First-principles data

hybrid DFT (HSE06) predicts that trigonal AsGa3PSb (P3m1) has a theoretical maximum gap around the Fermi energy of 0.374 eV and a theoretical occupied-unoccupied gap of 0.374 eV. hybrid DFT (HSE06) gives monoclinic CaGe3S4 (Pm) a theoretical maximum gap around the Fermi energy of 1.091 eV and a theoretical occupied-unoccupied gap of 1.091 eV. hybrid DFT (HSE06) gives a neutral Ga vacancy (site 5 of 5) in In2Ga5Sb7 (P1) (28-atom cell) a theoretical maximum gap around the Fermi energy of 0.427 eV and a theoretical occupied-unoccupied gap of 0.000 eV. HISS gives tetragonal ordered Mg0.5Zn0.5O (P-4m2) a theoretical maximum gap around the Fermi energy of 4.389 eV and a theoretical occupied-unoccupied gap of 4.389 eV. In experiments on Mg0.5Zn0.5O (alloy), the band gap is 4.5 eV (film, metastable solid solution). HISS predicts that monoclinic ordered Sn0.25Si0.25Ge0.5 (Pm) has a theoretical maximum gap around the Fermi energy of 0.285 eV and a theoretical occupied-unoccupied gap of 0.285 eV. DFT (r2SCAN) gives substitutional Cr on the Cu site (Cr(Cu)) in chalcopyrite BCuSe2 (1 in every 8 substituted) a theoretical maximum gap around the Fermi energy of 0.904 eV and a theoretical occupied-unoccupied gap of 0.904 eV. DSH predicts that substitutional N on the O site (N(O)) (2-fold site) in monoclinic Br2H2O2PbSr (Cm) (1 in every 16 substituted) has a theoretical maximum gap around the Fermi energy of 3.530 eV, a theoretical occupied-unoccupied gap of 3.530 eV, a net μ_spin per cell of 1 Bohr magnetons and a maximum spin magnetic moment on a single atom of 0.612 Bohr magnetons. hybrid DFT (HSE06) predicts that substitutional Sc on the Ba site (Sc(Ba)) in orthorhombic ordered Ba0.5Ca0.5O (Pnma) (1 in every 8 substituted) has a theoretical maximum gap around the Fermi energy of 3.539 eV, a theoretical occupied-unoccupied gap of 0.527 eV, a net μ_spin per cell of 1 Bohr magnetons and a maximum spin magnetic moment on a single atom of 0.062 Bohr magnetons. DFT (r2SCAN) gives Hf substituting for La in BaLa2O4 (Fd-3m) (1 in 8) a theoretical maximum gap around the Fermi energy of 3.653 eV and a theoretical occupied-unoccupied gap of 0.000 eV. DFT (PBEsol) gives monoclinic ordered Sr2PCl0.5Br0.5 (P2/m) a theoretical maximum gap around the Fermi energy of 1.347 eV and a theoretical occupied-unoccupied gap of 1.347 eV. hybrid DFT (HSE06) predicts that a neutral Se vacancy (V(Se)) in orthorhombic nickel selenite (Pnma) (cell size N_atoms = 40) (remark: not the ground state) has a theoretical maximum gap around the Fermi energy of 1.579 eV, a theoretical occupied-unoccupied gap of 1.579 eV, a net μ_spin per cell of 20 Bohr magnetons and a maximum spin magnetic moment on a single atom of 1.802 Bohr magnetons. DFT (LDA) gives rhombohedral As5Ga6P (R3) a theoretical maximum gap around the Fermi energy of 0.438 eV and a theoretical occupied-unoccupied gap of 0.438 eV. hybrid DFT (HSE06) predicts that Li2MgZnN2 (R3m) has a theoretical maximum gap around the Fermi energy of 2.663 eV and a theoretical occupied-unoccupied gap of 2.663 eV. hybrid DFT (HSE06) predicts that substitutional vanadium on the In site in tetragonal cadmium indate (I4_1/amd) (1 in every 8 substituted) (remark: doubtful: the cell isn't fully relaxed) has a theoretical maximum gap around the Fermi energy of 1.336 eV, a theoretical occupied-unoccupied gap of 1.336 eV, a net μ_spin per cell of 2 Bohr magnetons and a maximum spin magnetic moment on a single atom of 1.694 Bohr magnetons. hybrid DFT (HSE06) gives substitutional Ga on the In site (Ga(In)) in monoclinic Al5As6In (C2) (1 in every 4 substituted) a theoretical maximum gap around the Fermi energy of 2.107 eV and a theoretical occupied-unoccupied gap of 2.107 eV. DD-RSH-CAM predicts that substitutional Hf on the La site (Hf(La)) in perovskite lanthanum lutetium oxide (1 in every 8 substituted) has a theoretical maximum gap around the Fermi energy of 5.524 eV, a theoretical occupied-unoccupied gap of 1.359 eV, a net μ_spin per cell of 1 Bohr magnetons and a maximum spin magnetic moment on a single atom of 0.191 Bohr magnetons. In experiments on LaLuO3 (Pnma), the optical gap is 5.6 eV (at an unstated temperature, on a single crystal). hybrid DFT (HSE06) predicts that Se substituting for Br in Rb2TeBr4I2 (I4/m) (1 in 20) has a theoretical maximum gap around the Fermi energy of 1.248 eV, a theoretical occupied-unoccupied gap of 1.039 eV, a net μ_spin per cell of 1 Bohr magnetons and a maximum spin magnetic moment on a single atom of 0.591 Bohr magnetons. MN15 predicts that a neutral Se vacancy (V(Se)) (site 4 of 7) in trigonal ordered Mg0.125Cd0.875S0.125Se0.875 (P3m1) (cell size N_atoms = 48) has a theoretical maximum gap around the Fermi energy of 2.812 eV and a theoretical occupied-unoccupied gap of 2.812 eV. DFT (PBEsol) predicts that Ta substituting for Ni in ilmenite NiTiO3 (R-3) (1 in 8) (remark: not the ground state) has a theoretical maximum gap around the Fermi energy of 0.597 eV and a theoretical occupied-unoccupied gap of 0.000 eV. SG4 gives Mg3CdZn4S8 (P3m1) a theoretical maximum gap around the Fermi energy of 1.701 eV and a theoretical occupied-unoccupied gap of 1.701 eV. GW (G0W0 from r2SCAN) gives neutral antisite Zn on the Hg sublattice (Zn(Hg)) (site 1 of 2) in triclinic ordered Hg0.5Zn0.5Se (P1) (cell size N_atoms = 32) a theoretical maximum gap around the Fermi energy of 0.773 eV and a theoretical occupied-unoccupied gap of 0.773 eV. GW (G0W0 from r2SCAN) gives rhombohedral As2B4PSb (R3m) a theoretical maximum gap around the Fermi energy of 1.048 eV and a theoretical occupied-unoccupied gap of 1.048 eV. hybrid DFT (HSE06) predicts that substitutional Ge on the C site (Ge(C)) in tetragonal aluminum monoxycarbide (P-4m2) (1 in every 8 substituted) has a theoretical maximum gap around the Fermi energy of 0.998 eV and a theoretical occupied-unoccupied gap of 0.998 eV. HSE06+D3(BJ) predicts that substitutional Cu on the Pb site (Cu(Pb)) in rhombohedral BaC2F2O6Pb2 (R-3m) (1 in every 8 substituted) (remark: doubtful) has a theoretical maximum gap around the Fermi energy of 3.119 eV.